DFT results

According to r²SCAN+rVV10, ScCu2 (space group I4/mmm) has a volume per atom of 14.7 Å3/atom. According to SevenNet-0 (machine-learned potential), Ca2ScNbO6 (space group Pmm2) has an E_f of -3.01 eV/atom. According to DFT (PBEsol), SnGeSeTe (space group R3m) has a theoretical energy gap of 0.32 eV. According to DFT-LDA, As4SeS (space group P-3m1) has a N(E) within ~0.4 eV of E_F of 0.351 states/eV per atom. According to DFT-LDA, BaScInSi2 (space group Cmmm) (under biaxial strain of +1.2% in the (001) plane) has a N(E) within ~0.2 eV of E_F of 0.512 states/eV per atom. Experimentally, RuAl (Pm-3m) has a volume of 13.39 Å³/atom (diffraction). At the DFT (PBEsol) level, CsCl-type RuAl shows a volume per atom of 13.2 Å3/atom. According to MACE-MPA-0 (machine-learned potential), BaSrZrSnO6 (space group P42/m) has a minimum optical phonon frequency ω_min at the Γ point (imaginary modes negative) of -57.94 1/cm. At the DFT (PBE) level, Al2GaP2As (space group P3m1) (under biaxial strain of +3% in the (10-10) plane) shows a theoretical lowest direct band-gap energy E_dir of 1.038 eV. According to GLLB-SC, an ultrathin sheet of In5GaSe6 has a theoretical lowest direct band-gap energy E_dir of 2.671 eV. At the DFT (PBE) level, La2MnCoSi2 (space group P-4m2) (under biaxial strain of +2% in the (001) plane, other dimensions fixed) shows a mean nearest-neighbor separation of 2.601 Å, a shortest Mn–X distance (X in the first shell) of 2.380 Å and a distance from Mn to its farthest first-shell neighbor of 2.380 Å. According to DFT (r2SCAN), L12 HfIr3 (remark: without LO-TO splitting) has a top zone-centre optical mode of 176 1/cm. At the PET-MAD-S 1.6 (machine-learned potential) level, Ga5N2P2As (space group R3m) (+1% [0001] uniaxial strain) shows a volume per atom of 17.1 Å3/atom. According to SevenNet-l3i5 (machine-learned potential), Sn2SSe (space group R-3m) has a volume per atom of 26.3 Å3/atom. According to PET-MAD-S 1.6 (machine-learned potential), Sn2GePb (space group P-4m2) has a minimum optical phonon frequency ω_min at the Γ point (imaginary modes negative) of 35.82 1/cm. At the DFT (PBE) level, Pt2Pd4GeSi2 (space group Amm2) (-0.8% [001] uniaxial strain) shows a N(E) within ~0.2 eV of E_F of 0.222 states/eV per atom, a ΔE vs. the undeformed cell of 0.276 meV atom⁻¹ and a uniaxial normal stress (compression negative) of -0.633 GPa. According to DFT-LDA, Ga2BAl3N6 (space group P31m) has an average electron effective mass of 0.31 mₑ.